Simulation summary

Q: What does HSE06@PBE give for tetragonal HfAl₂SrO₆ (space group P4/mmm)?
A: The calculated E_gap is 3.95 eV.

Q: What does PET-OMat-S (machine-learned potential) give for WMoSi (space group P3m1)?
A: The volume per atom is 15.2 Å^3/atom.

Measurements on FeTi (Pm-3m) find a volume of 13.18 Å³/atom (diffraction).
Task: estimate the PBEsol result for CsCl-type FeTi.
Answer: volume per atom 12.4 Å^3/atom

Task: estimate the rev-vdW-DF2 result for rhombohedral CrBr₃ (-1% (0001) biaxial strain).
Answer: out-of-plane strain ε⊥ for the (0001) orientation 0.489 %

Task: estimate the PBE result for monoclinic AgAuNi₂ (space group C2/m) (AFM, alternating (010) planes).
Answer: mean density of states in a window of roughly ±0.4 eV centred on EF 1.175 states/eV per atom, largest on-site spin moment 0.000 μ_B and relative energy E_rel (FM-initialized state taken as zero) 8.61 meV per Ni atom

Task: estimate the PBEsol result for Ag6Cu6Sn3Sb (space group Pmm2) (-3% biaxial strain in the (001) plane).
Answer: cell parameter a 4.376 angstrom, length of lattice vector b 5.609 angstrom, c 10.46 angstrom, ρ_calc 9.743 g cm⁻³, average nearest-neighbour interatomic distance 2.716 angstrom and shortest Ag nearest-neighbour distance 2.679 angstrom

Task: estimate the PET-OMat-S (machine-learned potential) result for orthorhombic Ni₂CoMn (space group Pmmm) (+1.5% strain along [010], no Poisson relaxation).
Answer: energy relative to the unstrained structure 2.042 meV atom⁻¹ and uniaxial stress (tension positive) 3.749 GPa

Q: What does PBE give for CsCl-type RuNb (remark: doubtful: the cell is unstable against strain in DFT)?
A: The single-crystal elastic constant C11 is 139.7 GPa, the single-crystal elastic constant C12 is 284.6 GPa and the single-crystal elastic constant C44 is 68.88 GPa.

As measured, unstrained Fe0.6Ni0.4 (alloy, Fm-3m) has an ordered moment of 2.44 μB (polycrystal, for Fe, 298 K, disordered, neutron scattering).
Task: estimate the PBEsol result for tetragonal Ni₂Fe₃ (space group P4/mmm) (-1% (001) biaxial strain).
Answer: mean density of states in a window of roughly ±0.2 eV centred on EF 0.698 states/eV per atom, spin polarization near EF -8.17 %, largest on-site spin moment 2.426 μ_B and mean in-plane stress σ∥ (positive = tensile) -3.378 GPa

Task: estimate the revPBE result for orthorhombic Ni₆PtFe (space group Pmm2).
Answer: magnetic moment 0.87 μB per atom

In the lab, unstrained ZrO2 (monoclinic, P21/c) shows a smallest direct gap of 5.3 eV (electron energy loss spectroscopy).
Q: What does HSE06@PBE give for monoclinic ZrO₂ (-0.75% (010) biaxial strain)?
A: The calculated minimum vertical band gap is 5.807 eV.

Task: estimate the PBE result for TiV2NbO8 (space group Cmmm) (-1% uniaxial strain along [100]).
Answer: cell parameter a 6.513 angstrom, length of lattice vector b 6.611 angstrom, c 5.955 angstrom, ρ_calc 4.801 g cm⁻³, average nearest-neighbour interatomic distance 1.959 angstrom and shortest O nearest-neighbour distance 1.924 angstrom